First-principles data

When monoclinic Ba3Ga4Ge2 (C2/m, No. 12) is calculated with r2SCAN meta-GGA, the volume per atom is 28 Å³ per atom.
We ran SOGGA on rhombohedral SrGeCl6 (R-3m, No. 166) (remark: doubtful: it relaxed to a cell whose proportions differ from the given one's by over 8%) and found that its average electron effective mass is 0.44 mₑ.
When CoAg2 (I4/mmm) is calculated with EAM (force field), the elastic modulus C44 is 67.50 GPa, the Poisson's ratio ν_H in the Hill approximation is 0.339, the polycrystalline longitudinal elastic wave velocity v_l is 4.394 km s⁻¹, the polycrystalline transverse sound velocity is 2.167 km s⁻¹ and the Debye temperature (elastic) is 292.5 K.
When TaRuCoPt (Pmmm) is calculated with DFT (PBEsol), the volume per atom is 14 Å³ per atom.
When tetragonal SrCuZnGe2 (I-4m2, No. 119) is calculated with r2SCAN meta-GGA, the N(E) within ~0.2 eV of E_F is 0.217 states/eV per atom, the Voigt–Reuss–Hill shear modulus is 48.72 GPa, the Young's modulus (Voigt–Reuss–Hill average) is 119.5 GPa, the elastic modulus C11 is 144.7 GPa, the elastic modulus C12 is 28.31 GPa and the elastic modulus C13 is 42.96 GPa.
We ran r2SCAN meta-GGA on tetragonal NbW4Cr5 (P4/mmm, No. 123) and found that its K_0 is 279 GPa.
Experiment gives YbVO4 (I41/amd) a volume of 12.87 Å³/atom (diffraction). We ran HSE06 hybrid DFT on zircon-type YbVO4 and found that its volume per atom is 13 Å³ per atom.
When orthorhombic Ga2STe2 (Imm2, No. 44) is calculated with HSE06 hybrid DFT, the lattice parameter a is 4.139 Å, the b lattice parameter is 12.00 Å, the length of lattice vector c is 5.915 Å, the calculated density is 4.824 g/cm^3 and the mean nearest-neighbour (NN) spacing is 2.394 Å.
We ran vdW-DF on tetragonal Cs2BaF4 (I4/mmm, No. 139) and found that its calculated minimum direct band gap is 5.013 eV.
We ran MACE-MPA-0 (machine-learned potential) on tetragonal Mo8Cr (I4/mmm, No. 139) and found that its volume per atom is 15 Å³ per atom.
We ran MACE-MPA-0 (machine-learned potential) on IrCo2PtAl4 (R-3m) and found that its K_0 is 194 GPa.
When tetragonal TaW7 (I4/mmm, No. 139) is calculated with rev-vdW-DF2 (remark: doubtful: it includes the strain energy of another functional's geometry), the E_f is -0.1 eV atom⁻¹.
When tetragonal BeGa2SiN4 (I-42m, No. 121) is calculated with MS1, the direction-averaged hole mass m_h (harmonic mean) is 0.548 mₑ.
We ran SevenNet-0 (machine-learned potential) on cubic KReF6 (Fm-3m, No. 225) and found that its volume per atom is 24 Å³ per atom.
We ran MACE-MPA-0+D3(BJ) (machine-learned potential) on Bi2LaGaO6 (R3) and found that its lowest zone-center optical phonon frequency (negative if imaginary) is 77.42 cm⁻¹.
We ran r2SCAN+D3(BJ) on tetragonal BiPOS2 (P4/nmm, No. 129) (at 2 GPa) and found that its volumetric change is -2.816 %.
When C4H10 (P21/c) (at 2 GPa) is calculated with HSE06+D3, the calculated bandgap energy is 8.9 eV.
When triclinic Pt8SeS7 (P1, No. 1) (ε_[010] = +1.6%, uniaxial) is calculated with r2SCAN meta-GGA, the energy difference ΔE with respect to the unstrained lattice is 1.902 meV atom⁻¹ and the stress along the uniaxial loading direction (positive for tension) is 2.217 GPa.
We ran PET-OMat-S (machine-learned potential) on rhombohedral RuCo3Ag (R3m, No. 160) (at 8 GPa) and found that its volume per atom is 12 Å³ per atom.
When rhombohedral Bi3S4 (R-3m, No. 166) (+1.6% (0001) biaxial strain, out-of-plane dimension fixed) is calculated with HISS, the calculated bandgap energy is 0.0 eV.
We ran N12 on rhombohedral Sc4Ir2Mg (R-3m, No. 166) (cell parameters taken from Sc4Ir2Zn) and found that its N(E) within ~0.2 eV of E_F is 0.854 states/eV per atom.
We ran r2SCAN meta-GGA on tetragonal WIr4 (I4/m, No. 87) and found that its N(E) within ~0.2 eV of E_F is 0.806 states/eV per atom.
We ran DFT (PBEsol) on tetragonal PdIn8 (I4/mmm, No. 139) and found that its E_f is 0.0 eV atom⁻¹.
We ran HSE06 hybrid DFT on cubic CSe2 (Pa-3, No. 205) (at 3 GPa) and found that its calculated minimum direct band gap is 2.808 eV and its direction-averaged hole mass m_h (harmonic mean) is 0.736 mₑ.